First-principles data

| Compound | Symmetry | Case | Theory | Result | measured |
|---|---|---|---|---|---|
| (110) GaNbO4 surface | I41md | d_slab = 9.3 Å | PBEsol | computed smallest direct gap 2.538 eV | - |
| (100) MgZnO2 surface | P4/nmm | d_slab = 7.5 Å | HSE06 | computed smallest direct gap 2.114 eV | MgZnO2 (alloy, P63mc): band gap 4.5 eV (film) |
| MgAl2GeN4 | I-42m | (100) surface, 4.5 Å film | HSE06 | computed smallest direct gap 0.174 eV | - |
| cadmoselite (CdSe) | - | (10-10)-oriented surface, d_slab = 14.9 Å | PBEsol | computed smallest direct gap 1.005 eV | bulk CdSe (α, P63mc): band gap 1.74 eV (298 K) |
| Rb2NaP | P63/mmc | - | HSE06 | computed smallest direct gap 0.843 eV; hole mass (harmonic mean over directions) 1.044 m_e | - |
| (101) Ga2Te5 surface | I4/m | d_slab = 5.1 Å | N12-SX | computed smallest direct gap 1.712 eV | Ga2Te5 (I4/m): smallest direct gap 1.36 eV (film, optical absorption corrected for scattering) |
| GeSiS3 | P21/c | - | HISS | computed smallest direct gap 3.210 eV | - |
| InP | P42/mnm | (100) surface, 17.9 Å film | vdW-DF-cx | computed smallest direct gap 0.949 eV | bulk InP (zincblende, F-43m): band gap 1.34 eV (300 K, direct) |